First-principles data

Crystal; Space group; System; Functional; Remark; Result; lab value
K4PtP2; R-3m; -; PET-OMat-S (machine-learned potential); -; bulk elastic modulus 17 GPa; -
MoIrRu3Ni3; P-4m2; on the lattice of MoIrCo3Ni3; LDA; -; calculated band gap 0.00 eV; -
triclinic C4H5NO4Se; P-1; ε_[010] = +0.8%, uniaxial; rVV10; -; maximum distance from O to its first-shell neighbors 1.635 Å; -
tetragonal Au3AgIn5; I-4m2; -; PBEsol; doubtful: two programs disagree under PBEsol; optical constant n at 193 nm 0.790; -
rhombohedral LaNiCu2; R3m; -; PET-OMat-S (machine-learned potential); -; average volume per atom 18.2 Å³/atom; -
Cu2ZnSiS4; Pc; -3% biaxial strain in the (001) plane; HSE06; -; calculated band gap 3.13 eV; unstrained Cu2ZnSiS4 (α): band gap = 3.0 eV (approximate value)
orthorhombic CoPdSi2; Pmc21; -; MACE-MPA-0 (machine-learned potential); without LO-TO splitting; highest optical phonon frequency at Γ 359 cm⁻¹; -
BaAgBi; P63/mmc; -; PBEsol; -; average volume per atom 31.9 Å³/atom; volume = 32.17 Å³/atom (293 K, diffraction)